1. ScCu4P2 (P42/mnm): HISS electronic density of states near the Fermi level (within about 0.4 eV) 0.180 states/eV per atom
2. AgHg2InTe4 (I-42m), Cd substituting for Hg, 1 in 8: DFT (PBEsol) ΔE_sub -0.4 eV
3. IrNiO4 (P2/c), (001) surface plane, 5.0 Å thick: hybrid DFT (HSE06) (remark: doubtful) calculated band gap 1.0 eV
4. D03 Fe3Ga: MS-B86bl electronic density of states near the Fermi level (within about 0.4 eV) 0.883 states/eV per atom, spin polarization near EF -43.69 %, largest local spin magnetic moment μ_spin 2.346 Bohr magnetons [experiment: ordered moment = 1.7 μB (for Fe)]